{"formula": "Ag-Pd-Zn compound AgPd2Zn", "sg": "P4/mmm, #123", "case": "starting from the P4/mmm structure", "xc": "rMS-RPBEl", "formation energy per atom [eV atom⁻¹]": -0.35}
{"formula": "InSbS2", "sg": "R3m, #160", "xc": "rVV10", "hole effective mass (harmonic mean over directions) [m₀]": 0.287}
{"formula": "Ir-Cu-Ni compound Ir4CuNi3", "sg": "Amm2, #38", "xc": "TM", "remark": "doubtful: it includes the strain energy of another functional's geometry", "energy relative to the Fmm2 ordering [meV/atom]": -1.134}
{"formula": "magnesium scandium manganese sulfide Mg2Sc3MnS8", "sg": "R-3m, #166", "case": "pressure: 2 GPa", "xc": "DFT-PBEsol", "cell parameter a [Å]": 7.370, "c-axis lattice parameter [Å]": 17.86, "mass density [g/cm3]": 2.934, "mean NN distance [Å]": 2.430, "smallest first-neighbour distance of scandium [Å]": 2.525, "longest Sc–neighbour distance in the first coordination sphere [Å]": 2.545}
{"formula": "Ag2Bi2ZrO4Se2", "sg": "I4/mmm, #139", "case": "ε_biax = +1.5% in the (001) plane", "xc": "DFT-r2SCAN", "hole effective mass (harmonic mean over directions) [m₀]": 0.656, "median optical transition energy [eV]": 4.418, "strain energy per atom [meV/atom]": 5.799, "half-trace of the in-plane stress tensor (compression negative) [GPa]": 3.789}
{"formula": "BN", "sg": "F-43m", "case": "-1% biaxial strain in the (111) plane", "xc": "PET-OMat-S (machine-learned potential)", "strain energy per atom [meV/atom]": 3.819, "half-trace of the in-plane stress tensor (compression negative) [GPa]": -10.46}
{"formula": "manganese(II) selenide", "sg": "P63/mmc, #194", "xc": "DFT-HSE06", "remark": "not the ground state", "total magnetic moment per atom [Bohr magnetons per atom]": 2.48}
{"formula": "Ag2GeS3", "sg": "Cmc21, #36", "case": "uniaxially strained by -2.4% along [010]", "measured": "unstrained Ag2GeS3 (Cmc21): volume = 22.06 Å³/atom (diffraction)", "xc": "DFT-r2SCAN", "volume per atom [A^3/atom]": 22.2}
{"formula": "Rb2CuPo2", "sg": "Ibam", "case": "+1.5% biaxial strain in the (001) plane", "xc": "DFT-HSE06", "N(E) within ~0.2 eV of EF [states/eV per atom]": 0.610}
{"formula": "Li2Lu2Pd2PbSi", "sg": "R3m, #160", "xc": "DFT-PBEsol", "electron band mass [m₀]": 0.38}
{"formula": "ordered Ta0.5Nb0.5As", "sg": "Imm2, #44", "case": "ε_biax = +1.2% in the (001) plane", "xc": "PET-OMat-S (machine-learned potential)", "strain energy per atom [meV/atom]": 4.838, "half-trace of the in-plane stress tensor (compression negative) [GPa]": 3.607}
{"formula": "scandium gallium yttrium nitride ScGa2YN4", "sg": "Pmm2, #25", "xc": "optB88-vdW", "calculated energy gap [eV]": 1.21}